Computed values

At the r2SCAN+D4 level, MgGa2SiN4 in I-42m (+3% biaxial strain in the (001) plane) shows a calculated electronic band gap of 3.04 eV.
At the HSE level, Hf2Sn in I4/mcm (keeping the Hf2Ge lattice) shows a calculated electronic band gap of 0.00 eV.
At the GGA-PBEsol level, SrMoAsO6 in P312 shows a calculated electronic band gap of 0.00 eV.
At the HSE level, Ba2Sc2O5 in C2/m shows a calculated electronic band gap of 5.20 eV.
At the HSE level, Cu2CdSiSe2Te2 in Fmm2 shows a calculated electronic band gap of 1.19 eV.
According to HSE12s, HfWMo2Te8 in C2 has a calculated electronic band gap of 0.00 eV.
At the HISS level, BeZn4S4Te in R3m shows a calculated electronic band gap of 1.59 eV.
At the LDA (VWN) level, Ti6AlSi in P-6m2 shows a calculated electronic band gap of 0.00 eV.
At the r2SCAN0 level, HfGeO4 in Pmmm shows a calculated electronic band gap of 4.20 eV.
At the GGA-PBEsol level, SrGaAlS4 in P4/nbm (keeping the SrGaAlSe4 lattice) shows a calculated electronic band gap of 2.31 eV.
At the r2SCAN+SOC level, ordered Hf0.5Zr0.5C in Pmmn shows a calculated electronic band gap of 0.00 eV.
According to PBEsol0, CsAgCl2 in P4/nmm has a calculated electronic band gap of 4.19 eV. When CsAgCl2 (Cmcm) is measured, the band gap is 4.17 eV (powder, UV-vis absorption).
According to MS1, Mg2SiO4 in Cmc21 (external pressure of 5 GPa) has a calculated electronic band gap of 5.76 eV. Experimentally, Mg2SiO4 (forsterite, Pnma) at ambient pressure has a band gap of 8.7 eV (300 K, normal-incidence specular reflectance).
According to WC, HgPbF6 in R-3 has a calculated electronic band gap of 1.27 eV.
According to B1WC, ordered AgAlS0.5Te0.5Se in C2 ((001) plane strained biaxially by +0.5%) has a calculated electronic band gap of 2.19 eV.
According to HSE12s+SOC, BaPdZn2 in R-3m ((0001) plane strained biaxially by +1.2%) has a calculated electronic band gap of 0.00 eV.
At the HSE level, CdNi2Ga in P4/mmm shows a calculated electronic band gap of 0.00 eV.
At the mBEEF level, SrYAgSe3 in C2/m shows a calculated electronic band gap of 1.36 eV.
According to BLYP, spinel Mg2GeO4 (-3% strain applied along the [001] axis) has a calculated electronic band gap of 3.07 eV. In experiments on Mg2GeO4 (spinel, Fd-3m), the optical gap is 5.1 eV (film, spectroscopic ellipsometry).
According to HSE, Gd3GaO in Pm-3m (-1.2% strain applied along the [001] axis) (remark: not the ground state) has a calculated electronic band gap of 0.00 eV.
According to HSE06+D3(BJ), V2ZrS5Te in P3m1 (keeping the V2MoS5Te lattice) has a calculated electronic band gap of 0.00 eV.
At the r2SCAN+D4 level, Ca4Cu4SbAs3 in I4mm (at 10 GPa) shows a calculated electronic band gap of 0.00 eV.
According to HSE, hexagonal InGaO3 in P63/mmc (-2.25% strain applied along the [11-20] axis) has a calculated electronic band gap of 3.32 eV. Experimentally, unstrained InGaO3 (β-Ga2O3 type, C2/m) has a band gap of 3.3 eV (approximate).
According to LDA, W2Cr3Fe in Amm2 has a calculated electronic band gap of 0.00 eV.